* ZrMo2O8 (space group P-3m1), sheet, 3 layers: PBE+D3(BJ) cleavage energy 0.46 J/m²
* Si2CGe (space group P3m1), (11-20)-oriented surface, 3.5 Å film: GGA-PBEsol calculated band gap 0.00 eV
* rock-salt InN (space group Fm-3m), Si substituting for N, 1 in 16: r2SCAN meta-GGA (remark: doubtful) net spin moment of the cell 0.931 μB
* ordered SnS1.5Te0.5 (space group Ima2), Ti_Sn (next to 4 S and 2 Te), 1 in 8: GGA-PBE (remark: doubtful) lattice constant b 10.92 Å
* GeSb2Te4 (space group R3m), sheet, 1 layer: DFT-LDA cleavage energy 0.33 J/m²
* GaAlSb2 (space group P3m1), (11-20) surface, 11.0 Å film: r2SCAN meta-GGA electron affinity 3.90 eV
* Cd5S3SeTe (space group R3m), (11-20) surface, 8.5 Å film: GGA-PBE ionization potential 5.62 eV
* TaPbSe2 (space group P-6m2): GGA-PBEsol (remark: doubtful) density of states within about 0.4 eV of the Fermi level 0.373 states/eV per atom
* ordered Al0.5Ga0.5N (space group P3m1), (11-20)-oriented surface, 6.3 Å film: GGA-PBE surface energy 1.88 J/m²
* FePtNi (space group P3m1), (11-20)-oriented surface, 4.0 Å film: GGA-PBEsol mean distance to the nearest neighbour 2.414 Å, distance between the film's outermost nuclei 2.653 Å, shortest distance between two atoms 2.269 Å
* Mg2CdZnS4 (space group R3m), P substituting for S (next to 3 Mg and 1 Zn), 1 in 16: r2SCAN meta-GGA calculated widest gap near the Fermi level 1.882 eV, calculated gap between filled and empty levels 0.000 eV
* Janus SnSSe, 2D sheet, 2 layers: PBEsol+D3 (remark: doubtful) electron affinity 5.48 eV
* Li5ReO6 (space group C2/m): GGA-PBEsol volume 8.6 Å³ per atom [measured: volume = 8.70 Å³/atom (diffraction)]
* hcp Cu (space group P63/mmc), (0001)-oriented surface, 8.3 Å film: GGA-PBEsol surface energy 1.64 J/m² [measured: Cu (Fm-3m): mean surface energy = 1.78 J/m²]
* L12 Ni3Fe (space group Pm-3m): PET-OMat-S (machine-learned potential) bulk modulus 161 GPa
* CdHgSSe (space group P3m1), (11-20) surface, 6.4 Å film: r2SCAN meta-GGA ionization potential 6.05 eV